Calculated properties

- SnSTe (space group Pm), sheet, 1 layer: PBE+D3(BJ) D(E) averaged from about 0.2 eV below to about 0.2 eV above E_F 0.305 states/eV per atom
- tetragonal In-Bi compound InBi (space group P4/nmm, no. 129), substitutional tin impurity at the bismuth site (SnBi), 6.25% Sn doping: revPBE D(E) averaged from about 0.4 eV below to about 0.4 eV above E_F 0.370 states/eV per atom
- rhombohedral Sn4P3 (tin phosphide) (space group R-3m, no. 166): PBE calculated energy band gap 0.0 eV
- monoclinic YNbO4 (yttrium niobium oxide) (space group P2_1, no. 4), (100) facet, film thickness 15.3 Å: PBEsol specific surface energy 1.0 J m-2
- monoclinic BiSbTe3 (space group P2/m, no. 10), 2D form, 2-layer: PBE+D3 conduction band minimum below the vacuum level 3.8 eV
- C15 Al2Ca, substitutional germanium impurity at the aluminum site (GeAl), 1 in every 16 substituted: PBEsol a-axis lattice constant 7.922 Å, avg. dopant–NN distance (6 neighbors) 2.833 Å, change in cell volume per atom -0.581 %
- orthorhombic InGa2N3 (indium gallium nitride) (space group Cmc2_1, no. 36), (100) facet, film thickness 14.9 Å: PBEsol IP 6.1 eV
- orthorhombic Hf2TiVN4 (hafnium titanium vanadium nitride) (space group Cmmm, no. 65), substitutional zirconium impurity at the hafnium site (Zr_Hf), 25% Zr doping: vdW-DF-cx D(E) averaged from about 0.4 eV below to about 0.4 eV above E_F 0.433 states/eV per atom, spin polarization around the Fermi energy 4.35 %, total spin magnetic moment of the cell 1.821 μ_B, largest local magnetic moment (spin contribution) 1.183 μ_B
- chalcopyrite ZnSnP2 (space group I-42d), (110) surface, 7.9 Å film: PBEsol IP 5.2 eV [measured: ZnSnP2 (I-42d): ionisation energy = 5.2 eV]
- TaNbAsP (space group Imm2), (010) surface, 3.4 Å film: PBE (remark: doubtful: the gap is so narrow that the bands may be crossed or inverted) calculated minimum vertical band gap 0.096 eV
- tetragonal HfZrN2 (hafnium zirconium nitride) (space group P4/mmm, no. 123), (110) facet, film thickness 4.5 Å: PW91 (remark: doubtful: it includes the strain energy of another functional's geometry) specific surface energy 1.4 J m-2
- B1 CsCl, substitutional tellurium impurity at the chlorine site (TeCl), 1 in every 16 substituted: WC total spin magnetic moment of the cell 1 μ_B, largest local magnetic moment (spin contribution) 0.843 μ_B
- MgCd2Zn3O6 (space group Cm): PBEsol volume per atom 13 A^3/atom
- trigonal TiMoC (titanium molybdenum carbide) (space group P3m1, no. 156), neutral titanium interstitial (Ti_i), 27-site supercell, all Δμ = 0 relative to the elemental phases: LAK (remark: doubtful: it includes the strain energy of another functional's geometry) formation enthalpy 7.4 eV
- rhombohedral InTe (indium telluride) (space group R3m, no. 160), 2D form, 2-layer: HSE06 calculated energy band gap 1.6 eV [measured: InTe (P63/mmc): band gap = 2.1 eV (film, 1 layer, scanning tunnelling spectroscopy)]
- Ga2NP (space group P3m1), (11-20) surface, 7.0 Å film: PBE conduction band minimum below the vacuum level 4.2 eV